First-principles data

formula	symmetry	case	method	remark	result	observed
W₂PtNi	Pmmm, No. 47	-	PET-OMat-S (machine-learned potential)	-	B0 257 GPa	-
MgSc₂Si₂O₈	P3̄c1, No. 165	-	DFT-PBE	doubtful	hole effective mass mh* harmonically averaged over directions 6.401 m_0	-
Ta₅V₃N₈	Fmm2, No. 42	-	MACE-MPA-0 (machine-learned potential)	-	formation energy from the elements -1.0 eV atom⁻¹	-
CaCu5-type YCo₅	-	-	DFT-PBE	-	magnetic moment 1.2 μB/atom	saturation moment per atom = 1.37 μB (CaCu5 type, 1.4 K)
K₃ClI₂	P3̄m1, No. 164	+1.2% biaxial strain in the (11-20) plane	DFT-r2SCAN	-	theoretical smallest direct gap 4.376 eV	-
Nb₅CN₄	R3̄m, No. 166	at 9 GPa	WC	-	average DOS within approximately ±0.2 eV of the Fermi level 0.412 states/eV per atom	-
In2Al3P3As2	R3m	+1.6% biaxial strain in the (0001) plane	RPBE	-	CBM effective mass 0.09 m_0	-
ScHf3Al12	P4mm	-3% uniaxial strain along [001]	DFT-PBE	-	average DOS within approximately ±0.4 eV of the Fermi level 0.309 states/eV per atom; strain-induced change in total energy 8.871 meV per atom; uniaxial stress (tension positive) -5.628 GPa	-
zinc-blende CdS	F4̄3m, No. 216	-3% uniaxial strain along [001]	B3LYP	-	theoretical VBM–CBM gap 2.3 eV	unstrained CdS (zincblende, F-43m): band gap = 2.4 eV (300 K, direct)
WSTe	R3m, No. 160	+1% biaxial strain in the (0001) plane	PBE+D3(BJ)	-	lattice parameter a 3.360 angstrom; c lattice constant 19.20 angstrom; mass per unit volume 9.118 g/cm^3; average nearest-neighbor distance 2.529 angstrom; shortest S–neighbor distance in the first coordination shell 2.433 angstrom; d_max from S to its first coordination shell 2.433 angstrom	-
HCl	I4mm, No. 107	at 2 GPa	DFT (LDA)	-	mean atomic volume 14 Å3/atom	HCl (Cmc21) at ambient pressure: volume = 19.77 Å³/atom (diffraction)
Co₄HfZrSi₄	C2/m, No. 12	-2.4% biaxial strain in the (001) plane	DFT-PBEsol	-	mean atomic volume 13 Å3/atom	-
Ti₂NbAl₅	Pmm2, No. 25	-	PET-OMAD-S (machine-learned potential)	-	lowest optical phonon frequency at Γ (imaginary shown as negative) 159.7 cm^-1	-
TaMoSn₂S₈	Pmm2, No. 25	-	r2SCAN+D3(BJ)	-	formation energy from the elements -0.6 eV atom⁻¹	-
AgTa3O8	Pmmn	-	PW91	doubtful: it includes the strain energy of another functional's geometry	formation energy from the elements -2.5 eV atom⁻¹	-
TaW₂Mo₃	Pm, No. 6	+1.5% uniaxial strain along [100]	DFT (LDA)	-	average DOS within approximately ±0.2 eV of the Fermi level 0.456 states/eV per atom	-
SmMn₂Si₂	I4/mmm, No. 139	-1% biaxial strain in the (001) plane	DFT-PBEsol	without LO-TO splitting	ω_max(Γ) 393 cm^-1	-
Co3NiCu3Zn	P-6m2	-	RPBE	doubtful: it includes the strain energy of another functional's geometry	formation energy from the elements 0.1 eV atom⁻¹	-
MgHg₂PbS₄	P3m1, No. 156	-	MACE-MPA-0+D3(BJ) (machine-learned potential)	without LO-TO splitting	ω_max(Γ) 319 cm^-1	-
Ca₃MnO₄	C2/m, No. 12	+1% biaxial strain in the (010) plane	DFT-r2SCAN	-	magnetic moment 0.6 μB/atom	-
In₂Ga₂P₃Sb	Amm2, No. 38	-1.6% uniaxial strain along [100]	DFT-r2SCAN	doubtful: the gap is so narrow that the bands may be crossed or inverted	theoretical smallest direct gap 0.086 eV	-
Cu₂SiP₂Cl₂	Fmm2, No. 42	-	WC	-	theoretical VBM–CBM gap 0.4 eV	-
Mg₂ZnO₃	P6̄m2, No. 187	-	DFT-PBE	-	theoretical smallest direct gap 2.333 eV	-
CsGeClI₂	Pmm2, No. 25	-	DFT-PBEsol	-	theoretical VBM–CBM gap 0.7 eV	-
Ga₅AlAs₆	Cm, No. 8	+1% biaxial strain in the (001) plane	CHGNet 0.3.0 (machine-learned potential)	-	mean atomic volume 24 Å3/atom	-
ZnCdSn₂O₆	R3, No. 146	+3.6% uniaxial strain along [0001]	DFT (LDA)	-	theoretical smallest direct gap 1.365 eV	-
α-Sn	Fd3̄m, No. 227	-	DFT (LDA)	-	B0 45 GPa	bulk modulus = 42.5 GPa (semiconducting form)
NiPtAg2Cu4	P4/mmm	-	PET-OMat-S (machine-learned potential)	-	formation energy from the elements 0.0 eV atom⁻¹	-
Heusler MnFe₂Al	Fm3̄m, No. 225	-	DFT-PBEsol	not the ground state	formation energy from the elements -0.2 eV atom⁻¹	-
Sn₂SO₅	C2/m, No. 12	-	HSE06@PBE	-	theoretical VBM–CBM gap 3.3 eV	-
Y₂ZrO₅	Cmcm, No. 63	-	B3LYP	-	theoretical VBM–CBM gap 6.2 eV	-
Pd2GeSi	P21/m	-	DFT-PBE	-	mean atomic volume 16 Å3/atom	-